Crystal & Symmetry & System & Theory & Result \\
\hline
tetragonal Mo2NbO3 & #123 & (0 0 1) slab & RPBE & RPBE ΔE_ads(*N) -1.26 eV \\
tetragonal I9In4K3Na2 & #139 & - & r2SCAN & high-frequency dielectric constant ε_∞ (r2SCAN) 4.92 \\
tetragonal HRb2Sb & #107 & - & HSE06 & computed band gap 1.76 eV \\
monoclinic IrRh5Se8 & #3 & - & r2SCAN & volume per atom 18.6 Å^3/atom \\
hexagonal Cl2Er & #194 & - & r2SCAN+D4 & E_form -2.37 eV per atom \\
cubic Co2FeSi & #225 & - & r2SCAN & mass density 7.63 g/cm3; cohesive energy per atom 5.11 eV per atom; density of states at the Fermi level 0.167 per eV per atom \\
orthorhombic Cs3KS8W2 & #60 & - & HSE06+D3 & volume per atom 30.9 Å^3/atom \\
orthorhombic As2Cs2Ti & #72 & - & HSE06 & computed band gap 0.85 eV \\
cubic Au2MgSc & #225 & - & r2SCAN & volume per atom 18.4 Å^3/atom \\
monoclinic B4Fe3V & #11 & - & r2SCAN & mass density 6.47 g/cm3; decomposition energy ΔE_d (compound minus competing phases) 47 meV atom⁻¹; cohesive energy per atom 5.83 eV per atom; density of states at the Fermi level 0.42 per eV per atom \\
orthorhombic NiO5Te2 & #60 & - & r2SCAN+U & E_form -1.19 eV per atom \\
tetragonal CaCs2F4 & #139 & - & PBEsol ΔSCF, scaled to measurement & estimated position of the lowest-energy 4f–5d absorption of trivalent cerium 4.03 eV \\
monoclinic Ca3N6Si2Sr2 & #15 & (1 1 -1) slab & r2SCAN & γ_surf 1.06 J m-2 \\
hexagonal O3ScY & #185 & - & HSE06 & volume per atom 13.3 Å^3/atom \\
AgCuBeSiTe4 & I-4 & - & HSE06+D3 & computed band gap 1.48 eV \\
monoclinic CdCu2GeSSe3 & #8 & - & r2SCAN & E_form -0.44 eV per atom \\
LiSiC & P-3m1 & - & HSE06 with spin-orbit coupling & spin–orbit lowering of the HSE06 gap E_g 0.00 eV \\
Rb3Y4Cu6O4I13 & Pmma & - & r2SCAN & volume per atom 30.9 Å^3/atom \\
BaHf6Ta2Sb4S24 & C2/m & - & r2SCAN & volume per atom 29.0 Å^3/atom \\
L10 PtV & - & - & r2SCAN & shear modulus μ 137 GPa; modulus of elasticity in tension 341 GPa \\
trigonal Al2Ge2La & #164 & - & r2SCAN & E_form -0.55 eV per atom \\
tetragonal GeLi2Pt2Rh2Si & #115 & - & r2SCAN & mass density 11.60 g/cm3; decomposition energy ΔE_d (compound minus competing phases) 9 meV atom⁻¹; cohesive energy per atom 4.98 eV per atom; density of states at the Fermi level 0.26 per eV per atom \\
monoclinic Bi6N8O32RhTh & #8 & - & r2SCAN+rVV10 & mass density 6.00 g/cm3; decomposition energy ΔE_d (compound minus competing phases) 103 meV atom⁻¹; cohesive energy per atom 4.14 eV per atom \\
trigonal B2Ir9La4 & #164 & (0001) slab & r2SCAN+rVV10 & γ_surf 2.09 J m-2 \\
KTi9Sn2Bi3 & C2/m & - & r2SCAN+rVV10 & volume per atom 21.5 Å^3/atom \\
rhombohedral Al3Cr4O12Ti & #148 & - & r2SCAN & highest magnetic moment on any atom 2.39 μ_B; μ_0M_s 0.00 T; ferromagnetic stabilization energy relative to the lowest competing magnetic order -77 meV per magnetic atom \\
orthorhombic Ac3Cu4Ge4 & #71 & (0 1 7) slab & r2SCAN & γ_surf 0.98 J m-2 \\
rhombohedral CeMo6S2Se6 & #148 & - & PBEsol & volume per atom 19.3 Å^3/atom \\
Cs2SnWN4 & Imm2 & - & r2SCAN+rVV10 & magnetic moment per atom 0.00 μB per atom \\
trigonal C18InSi17Ta35Ti & #156 & - & r2SCAN & E_form -0.56 eV per atom \\
monoclinic HfNi2Zr2 & #12 & (2 0 -1) slab, spin-restricted & r2SCAN & work function Φ 3.21 eV \\
triclinic AgBi2NbO10Te2 & #2 & (1 1 -1) slab & r2SCAN & γ_surf 0.39 J m-2 \\